Formula & Space group & Case & Functional & Remark & Result & measured \\
\hline
orthorhombic Mo$_2$VSnS$_8$ & Imm2, no. 44 & - & rVV10 & - & volume 19.6 Å³ per atom & - \\
orthorhombic Ba$_3$Au & Cmcm, no. 63 & (110)-oriented surface, film 12.6 angstroms in thickness & HSE06 hybrid DFT & - & electronic DOS in a window of about ±0.2 eV centered on the Fermi energy 1.009 states/eV per atom & - \\
tetragonal La$_2$InGa & P4/mmm, no. 123 & - & PBEsol+D3(BJ) & doubtful: it includes the strain energy of another functional's geometry & enthalpy of formation -0.50 eV/atom & - \\
tetragonal Hf$_2$RuSi$_2$ & P4/mbm, no. 127 & neutral hafnium monovacancy, 30 atoms/cell & r2SCAN meta-GGA & - & mean radial displacement of the defect's first coordination shell (positive outward) -0.061 Å; maximum displacement of a host atom from its unrelaxed position 0.171 Å & - \\
monoclinic CoTeBr & C2/m, no. 12 & - & r2SCAN+rVV10 & - & volume 23.2 Å³ per atom & - \\
In4NP3 & P3m1 & (11-20) surface, 6.0 Å film & HISS & - & conduction band minimum below the vacuum level 4.05 eV & - \\
orthorhombic MgVO$_3$ & Cmcm, no. 63 & - & DFT-LDA & - & highest spin moment of any atom 1.102 Bohr magnetons & - \\
LaTaO4 & Cmc21 & - & HSE06 hybrid DFT & - & volume 13.7 Å³ per atom & volume = 13.61 Å³/atom (diffraction) \\
rhombohedral Mg$_4$Rh$_2$PtAu & R$\bar{3}$m, no. 166 & - & DFT (PBEsol) & - & elastic modulus C$_{33}$ 235.1 GPa; elastic modulus C$_{44}$ 55.10 GPa; Hill-averaged Poisson ratio 0.284; longitudinal sound velocity v$_l$ (polycrystalline) 4.678 km s⁻¹; transverse sound velocity v$_t$ of the polycrystalline aggregate 2.571 km s⁻¹; Debye characteristic temperature from elastic data 344.5 K & - \\
monoclinic Y$_2$ScZr$_3$N$_6$ & C2/m, no. 12 & neutral nitrogen monovacancy (site 2 of 2), 36-atom supercell, referenced to the pure elements & HSE06 hybrid DFT & doubtful: it includes the strain energy of another functional's geometry & ΔE$_f$ 3.77 eV & - \\
hexagonal Ba$_3$MnN$_3$ & P6$_3$/m, no. 176 & (0001)-oriented surface, film 13.6 angstroms in thickness & HSE06 hybrid DFT & - & theoretical band gap 0.00 eV & - \\
VN & I41md & (110) surface, 5.6 Å film & HISS & - & ionization potential (IP) 3.82 eV & - \\
tetragonal Mg$_4$Rh$_3$Cu & I4/mmm, no. 139 & (100)-oriented surface, film 4.4 angstroms in thickness & DFT (PBEsol) & - & specific surface energy 1.44 J m-2 & - \\
TiRhPdGa & I-4m2 & Pb substituting for Ga, 1 in 8 & rMS-RPBEl & doubtful: it includes the strain energy of another functional's geometry & substitutional energy 2.05 eV & - \\
monoclinic Zn$_2$In$_4$Se$_5$S$_3$ & Pm, no. 6 & - & MACE-MPA-0+D3(BJ) (machine-learned potential) & - & incompressibility 33 GPa & - \\
tetragonal Pt$_5$NiP & P4/mmm, no. 123 & copper at the nickel position, 1 in every 4 substituted & DFT (PBEsol) & doubtful & substitutional energy -0.34 eV & - \\
tetragonal Mg$_5$Se$_4$Te & I$\bar{4}$m2, no. 119 & (100)-oriented surface, film 4.3 angstroms in thickness & HSE12s & - & theoretical minimum direct energy gap 3.230 eV & - \\
Ruddlesden-Popper Ba2SnO4 & I4/mmm & As substituting for O (next to 1 Sn), 1 in 20 & r2SCAN meta-GGA & - & net spin magnetisation per cell 1 Bohr magnetons; highest spin moment of any atom 0.442 Bohr magnetons & - \\
monoclinic Sb$_2$Te$_2$Se$_3$ & C2/m, no. 12 & - & rev-vdW-DF2 & - & D$_{calc}$ 5.646 g/cm³; nearest-neighbor distance averaged over all atoms 2.775 Å; average distance from Te to its 2 nearest neighbors 2.885 Å & - \\
PdCu2Sn2 & P-6m2 & (11-20) surface, 8.8 Å film & vdW-DF-cx & doubtful & electronic DOS in a window of about ±0.2 eV centered on the Fermi energy 0.491 states/eV per atom & - \\
V3WCo4Ge4 & Pm & - & HSE06 hybrid DFT & - & theoretical band gap 0.00 eV & - \\
trigonal V$_2$W$_7$ & P$\bar{3}$m1, no. 164 & - & r2SCAN meta-GGA & - & electronic DOS in a window of about ±0.4 eV centered on the Fermi energy 0.411 states/eV per atom & - \\
Ca2Cu3Ga & P63/mmc & neutral Ca-on-Ga antisite, 36-atom cell, from the pure elements & MACE-MPA-0 (machine-learned potential) & - & ΔE$_f$ 2.24 eV & - \\
tetragonal YRuGa$_5$ & P4/mmm, no. 123 & cobalt at the ruthenium position, 1 in every 4 substituted & HSE06 hybrid DFT & - & substitutional energy 0.97 eV & - \\
TiBr2 & C2/m & neutral Br vacancy (site 2 of 2), 36-atom cell & rVV10 & - & net spin magnetisation per cell 1 Bohr magnetons; highest spin moment of any atom 0.866 Bohr magnetons & - \\
delafossite copper aluminum oxide & R$\bar{3}$m, no. 166 & mercury at the aluminum position, 1 in every 7 substituted & DFT (PBEsol) & - & substitutional energy 8.65 eV & - \\
tetragonal Rb$_2$SeBr$_4$ & I4/mmm, no. 139 & sulfur at the bromine position, 1 in every 16 substituted & DFT (PBEsol) & - & net spin magnetisation per cell 1 Bohr magnetons; highest spin moment of any atom 0.260 Bohr magnetons & - \\
MoSi2-type Cr$_2$Al & - & nickel at the aluminum position, doped with 20% nickel & DFT-LDA & - & electronic DOS in a window of about ±0.4 eV centered on the Fermi energy 0.900 states/eV per atom & - \\
monoclinic Ge$_2$Sb$_4$S$_3$Te$_5$ & Cm, no. 8 & neutral sulfur on the antimony site (next to 3 S and 3 Te), 42-atom supercell, referenced to the pure elements & SCAN+rVV10 & doubtful: it includes the strain energy of another functional's geometry & ΔE$_f$ 1.27 eV & - \\
tetragonal Ba$_3$Ge$_2$Te$_6$ & I4/mmm, no. 139 & neutral barium self-interstitial, 33 atoms/cell & DFT (PBEsol) & doubtful: the average over energy may be far from the value at the Fermi level itself, and can even change the other way & electronic DOS in a window of about ±0.4 eV centered on the Fermi energy 0.248 states/eV per atom & - \\
orthorhombic SnSTe & Imma, no. 74 & - & r2SCAN meta-GGA & - & enthalpy of formation -0.29 eV/atom & - \\
orthorhombic MgZnSiO$_4$ & Pmc2$_1$, no. 26 & - & HSE06 hybrid DFT & - & theoretical maximum bandgap in the neighbourhood of the Fermi energy 5.478 eV; theoretical HOMO-LUMO energy gap ΔE$_{HL}$ 5.478 eV & - \\